We ran r2SCAN on intermetallic Sc₂HfFe₅Co in P3̄m1, trigonal and found that its atomic volume is 14.4 Å3/atom.
When ZrSnGe (zirconium tin germanide) in Cmcm, orthorhombic is calculated with r2SCAN, the atomic volume is 21.0 Å3/atom.
When Al2Cr3O12 in Pbcn is calculated with r2SCAN, the atomic volume is 13.5 Å3/atom.
Experimentally, NO2 (P21/c) has a volume of 13.54 Å³/atom (228 K, diffraction). We ran r2SCAN+rVV10 on NO₂ in P2₁, monoclinic and found that its atomic volume is 11.8 Å3/atom.
When intermetallic La₃Ir₂Zn in Pnma, orthorhombic is calculated with r2SCAN, the atomic volume is 25.4 Å3/atom.
When Hf3SiO8 in I-42m is calculated with r2SCAN, the atomic volume is 10.6 Å3/atom.
We ran HSE06 on MgAs₂O₆ in P4₂/mnm, tetragonal and found that its atomic volume is 9.3 Å3/atom.
In the lab, LaN (Fm-3m) shows a volume of 18.50 Å³/atom (diffraction). When rock-salt LaN in Fm3̄m, cubic is calculated with r2SCAN, the atomic volume is 18.7 Å3/atom.
When LaCdAsSe in Pmmn, orthorhombic is calculated with r2SCAN+rVV10, the atomic volume is 26.9 Å3/atom.
When KNaMgSnSe₄ in I4̄, tetragonal is calculated with r2SCAN+rVV10, the atomic volume is 28.9 Å3/atom.
When Ir3Sb2Te6 in R-3 is calculated with r2SCAN, the atomic volume is 25.1 Å3/atom.
We ran r2SCAN on Ni₆Ga₂O₇ (nickel gallium oxide) in Fm3̄m, cubic and found that its atomic volume is 9.7 Å3/atom.
When Cs₄Zr₅O₁₂ (cesium zirconium oxide) in P6₃/mmc, hexagonal is calculated with r2SCAN+rVV10, the atomic volume is 17.1 Å3/atom.
When Mg₃SiTe in R3̄m, rhombohedral is calculated with r2SCAN+rVV10, the atomic volume is 25.7 Å3/atom.
We ran r2SCAN+rVV10 on BiSb₃S₆ in P2₁/m, monoclinic and found that its atomic volume is 24.8 Å3/atom.
When Ta₃VOs₄Ir₄Zn₄ in P4̄3m, cubic is calculated with r2SCAN, the atomic volume is 14.5 Å3/atom.
When KNaSbAsF₁₀ in P1, triclinic is calculated with r2SCAN+rVV10, the atomic volume is 15.7 Å3/atom.
When Sc₂SiSe in Cmcm, orthorhombic is calculated with r2SCAN, the atomic volume is 19.2 Å3/atom.
When TaGa₂Si (tantalum gallium silicide) in I4/mmm, tetragonal is calculated with r2SCAN, the atomic volume is 15.3 Å3/atom.
When Sr₂BeSb₂ (strontium beryllium antimonide) in P4₂/mcm, tetragonal is calculated with r2SCAN+rVV10, the atomic volume is 29.7 Å3/atom.
We ran r2SCAN on intermetallic ZrIrBe in P6̄2m, hexagonal and found that its atomic volume is 14.4 Å3/atom.
We ran r2SCAN on SrLaAlO₄ (strontium lanthanum aluminum oxide) in P4₂/nmc, tetragonal and found that its atomic volume is 12.7 Å3/atom.
We ran r2SCAN+U on Mn₃₁SbO₃₂ in Cm, monoclinic and found that its atomic volume is 11.2 Å3/atom.
We ran r2SCAN on MnCu₃As₂ (manganese copper arsenide) in Pmma, orthorhombic and found that its atomic volume is 15.4 Å3/atom.
We ran r2SCAN on BiFeCl₄ (bismuth iron chloride) in C2/m, monoclinic and found that its atomic volume is 27.8 Å3/atom.
We ran r2SCAN+rVV10 on intermetallic Ba₂Ir₉Al₉ in P4/nmm, tetragonal and found that its atomic volume is 16.8 Å3/atom.
We ran r2SCAN on intermetallic BaMg₄Ga in Pmma, orthorhombic and found that its atomic volume is 27.3 Å3/atom.
We ran HSE06 on ordered In₀.₂₅Ga₀.₇₅N in Cm, monoclinic and found that its atomic volume is 12.3 Å3/atom.
We ran r2SCAN on Ba₄NiFeMo₂O₁₂ in P4/mmm, tetragonal and found that its atomic volume is 13.1 Å3/atom.
We ran r2SCAN on MgP2 in P41212 and found that its atomic volume is 23.1 Å3/atom.
We ran r2SCAN on intermetallic Sc₂Os in I4/mcm, tetragonal and found that its atomic volume is 20.0 Å3/atom.
When TiBeGe (titanium beryllium germanide) in P6₃/mmc, hexagonal is calculated with r2SCAN, the atomic volume is 13.3 Å3/atom.